We ran SCAN on K3YF6 (space group P21/c) and found that its atomic volume is 18.2 Å³ per atom.

When Ir2 Nd1 (Fd-3m) is measured, the volume is 18.33 Å³/atom (diffraction). We ran optB88-vdW on Ir2 Nd1 (space group Fd-3m) and found that its atomic volume is 19.0 Å³ per atom.

When CaZrO3 (Pnma) is measured, the volume is 12.87 Å³/atom (diffraction). We ran r²SCAN+D4 on orthorhombic calcium zirconium oxide (space group Pnma) and found that its atomic volume is 12.8 Å³ per atom.

When TbMnO3 (Pnma) is measured, the volume is 11.49 Å³/atom (diffraction). We ran r²SCANh on terbium manganite (space group Pnma) and found that its atomic volume is 11.3 Å³ per atom.

When Hf1 Mo2 (Fd-3m) is measured, the volume is 17.97 Å³/atom (diffraction). When Hf1 Mo2 (space group Fd-3m) is calculated with PET-OMATPES (a learned potential that was trained on r²SCAN), at its own relaxed structure and not DFT's, the atomic volume is 17.9 Å³ per atom.

We ran PET-OMATPES (a learned potential that was trained on r²SCAN), at its own relaxed structure and not DFT's on L12 PdAu₃ and found that its atomic volume is 16.9 Å³ per atom.

We ran rev-vdW-DF2 on indium(III) hydroxide (space group R-3) and found that its atomic volume is 9.1 Å³ per atom.

When Bi2Ga4O9 (Pbam) is measured, the volume is 11.97 Å³/atom (293 K, diffraction). When mullite-type Bi₂Ga₄O₉ is calculated with AM05, the atomic volume is 13.2 Å³ per atom.

Measurements on Bi6 Cu3 I1 S10 (Pnma) find a volume of 23.98 Å³/atom (296 K, diffraction). We ran revPBE on Bi6 Cu3 I1 S10 (space group Pnma) and found that its atomic volume is 25.6 Å³ per atom.

As measured, BaFeSi4O10 (P4/ncc) has a volume of 14.19 Å³/atom (diffraction). When BaFeSi4O10 (space group P4/ncc) is calculated with LDA, the atomic volume is 13.8 Å³ per atom.

When vacancy-ordered double perovskite Rb2SnBr6 (space group Fm-3m) is calculated with revPBE, the atomic volume is 41.9 Å³ per atom.

When B2S3 (P21/c) is measured, the volume is 20.04 Å³/atom (diffraction). When diboron trisulfide-I is calculated with vdW-DF-cx, the atomic volume is 19.4 Å³ per atom.

As measured, Cs2AgF4 (I4/mmm) has a volume of 21.27 Å³/atom (diffraction). When Cs2AgF4 (space group Cmce) is calculated with PBE+D3, the atomic volume is 21.8 Å³ per atom.

As measured, PrNi (Cmcm) has a volume of 22.06 Å³/atom (diffraction). When CrB-type PrNi is calculated with HSE06, the atomic volume is 22.3 Å³ per atom.

As measured, BaS (Fm-3m) has a volume of 32.58 Å³/atom (diffraction). When rock-salt barium sulphide is calculated with rVV10, the atomic volume is 33.1 Å³ per atom.

Experimentally, Cd1 Cs1 Dy1 Se3 (Cmcm) has a volume of 31.00 Å³/atom (153 K, diffraction). We ran r²SCAN0 on Cd1 Cs1 Dy1 Se3 (space group Cmcm) and found that its atomic volume is 31.8 Å³ per atom.